Computed values

compound, symmetry, system, experimental value, method, result
HfPdSi, "Pnma, orthorhombic", -, "a = 6.57, b = 3.874, c = 7.565 Å (diffraction, on the paper's own axes)", PBEsol, ρ_calc 11.01 g/cc; mean nearest-neighbor separation 2.547 Å; cell parameter a 6.523 Å; unit-cell parameter b 3.848 Å; lattice constant c 7.521 Å; mean bond length between the Pd site and its 4 nearest neighbours 2.488 Å
Hf3NbCN3, "Pmmm, orthorhombic", -, -, r2SCAN, formation energy per atom -1.55 eV per atom
GaAl5P6, "P-4m2, tetragonal", P = 4 GPa, -, r2SCAN, cell parameter a 3.817 Å; lattice constant c 16.17 Å; ρ_calc 2.752 g/cc; mean nearest-neighbor separation 2.336 Å; minimum first-shell coordination distance d_min of Al 2.334 Å; distance from Al to its farthest first-shell neighbor 2.337 Å
MgZn3S3Te, "P3m1, trigonal", -, -, PET-OMAD-S+D3(BJ) (machine-learned potential), second-order elastic constant C44 16.49 GPa; Poisson's ratio νH in the Hill approximation 0.347; isotropic aggregate VP 4.660 km/s; transverse sound velocity vt of the polycrystalline aggregate 2.254 km/s; Debye characteristic temperature from elastic data 271.9 K